PbNi2Co2Ge (#156), under 10 GPa pressure by DFT (PBEsol) -> DOS near EF (about ±0.2 eV) 0.822 states/eV per atom
B2 ruthenium aluminide, under 2 GPa pressure by DFT (r2SCAN) -> DOS near EF (about ±0.2 eV) 0.753 states/eV per atom, mean Fermi speed 5.829 10⁵ m/s, m.p. 2727 K; vs expt.: RuAl (Pm-3m) at ambient pressure: melting point 2333 K